Na [I4/mmm] by r2SCAN meta-GGA -> electronic DOS in a window of about ±0.2 eV centered on the Fermi energy 0.442 states/eV per atom, avg. Fermi velocity v$_F$ 11.20 10⁵ m/s, C$_{11}$ 7.98 GPa, C$_{12}$ 8.23 GPa, C$_{13}$ 6.58 GPa, C$_{33}$ 10.58 GPa
monoclinic Bi$_4$Cl$_3$P$_3$ [#12], -2.25% biaxial strain parallel to (001), zero out-of-plane strain by PBE+D3(BJ) -> electronic DOS in a window of about ±0.2 eV centered on the Fermi energy 0.310 states/eV per atom, strain-induced change in total energy 8.331 meV per atom, average of the two in-plane principal stresses (tension taken as positive) -2.398 GPa
monoclinic TiW$_3$ [#10], under uniaxial strain of +0.75% in the [001] direction by DFT (PBEsol) -> electronic DOS in a window of about ±0.2 eV centered on the Fermi energy 0.860 states/eV per atom
LiHg2Si2 [P4/mbm], on the lattice of LiRh2Si2 by rSCAN (remark: doubtful) -> electronic DOS in a window of about ±0.2 eV centered on the Fermi energy 0.239 states/eV per atom
BiSe [Fm-3m] by PBE+D3(BJ) -> electronic DOS in a window of about ±0.2 eV centered on the Fermi energy 0.725 states/eV per atom, avg. Fermi velocity v$_F$ 9.815 10⁵ m/s, ΔE relative to P-3m1 140.4 meV per atom
rhombohedral ordered Si$_{0.5}$Ge$_{0.2}$Sn$_{0.3}$ [#160], 1.5 GPa by r2SCAN meta-GGA (remark: doubtful) -> electronic DOS in a window of about ±0.2 eV centered on the Fermi energy 0.113 states/eV per atom
cubic CrF$_4$In [#215] by LDA+U -> electronic DOS in a window of about ±0.2 eV centered on the Fermi energy 0.953 states/eV per atom, spin polarization near E$_F$ 100 %, maximum local spin moment 2.979 μ_B
monoclinic Ag$_3$Cu$_2$NiSn$_2$ [#6], (001)-plane biaxial strain: +4.5% by DFT (PBE) -> electronic DOS in a window of about ±0.2 eV centered on the Fermi energy 0.371 states/eV per atom
ZrSeTe, sheet by DFT (PBE) -> electronic DOS in a window of about ±0.2 eV centered on the Fermi energy 0.205 states/eV per atom, in-plane ⟨Y$_{2D}$⟩ 49.20 N/m
trigonal C$_3$Nb$_2$Ta [#164], (0001)-plane biaxial strain: +0.8% by DFT (PBE) -> electronic DOS in a window of about ±0.2 eV centered on the Fermi energy 0.349 states/eV per atom, strain-induced change in total energy 2.350 meV per atom, average of the two in-plane principal stresses (tension taken as positive) 4.638 GPa
hafnium niobium oxide (HfNbO4) [P-4m2], in the HfTiO4 lattice by DFT-LDA -> electronic DOS in a window of about ±0.2 eV centered on the Fermi energy 0.704 states/eV per atom
tetragonal NPTi$_2$ [#123], 6 GPa by DFT (PBE) -> electronic DOS in a window of about ±0.2 eV centered on the Fermi energy 0.554 states/eV per atom, avg. Fermi velocity v$_F$ 5.303 10⁵ m/s
orthorhombic AgW [#65] by DFT (PBEsol) -> electronic DOS in a window of about ±0.2 eV centered on the Fermi energy 0.702 states/eV per atom, avg. Fermi velocity v$_F$ 5.343 10⁵ m/s
Fe3Ge [Pm-3m] by DFT (PBEsol) -> electronic DOS in a window of about ±0.2 eV centered on the Fermi energy 0.770 states/eV per atom, avg. Fermi velocity v$_F$ 2.393 10⁵ m/s, spin polarization near E$_F$ -65.52 %, maximum local spin moment 2.107 μ_B [observed: ordered moment = 2.2 μB (for Fe, by magnetisation measurements)]
trigonal Al$_2$Si$_2$Y [#164] by r2SCAN meta-GGA -> electronic DOS in a window of about ±0.2 eV centered on the Fermi energy 0.304 states/eV per atom
CdCoO3 [P4/mmm] by revTPSS -> electronic DOS in a window of about ±0.2 eV centered on the Fermi energy 0.484 states/eV per atom, spin polarization near E$_F$ -67.10 %, maximum local spin moment 1.718 μ_B